{"formula": "rhombohedral MgZnSnGeO₆", "sg": "R3", "case": "point defect Al_Zn, 1/4 substitution", "xc": "PBEsol", "theoretical largest eigenvalue gap in the neighborhood of the Fermi level [eV]": 2.186, "theoretical energy of the lowest unoccupied state relative to the highest occupied state [eV]": 0.000}
{"formula": "(110)-oriented β-Lu₂Si₂O₇ surface", "case": "slab thickness = 10.6 Å", "xc": "PBEsol", "theoretical minimum vertical band gap [eV]": 4.101, "expt.": "bulk Lu2Si2O7 (C2/m): optical gap = 7.15 eV (10 K, exciton peak in synchrotron VUV luminescence excitation)"}